## Hf4FeGa in P4/mcc
DFT-PBEsol results
lowest optical-branch frequency at the BZ center (negative for an imaginary mode): 68.43 cm-1

## TiMnO3 in R3c, -2.4% biaxial strain in the (0001) plane
DFT-r2SCAN results
V/N: 10.4 Å³ per atom
experimental value: unstrained TiMnO3 (R-3): volume 10.89 Å³/atom (diffraction)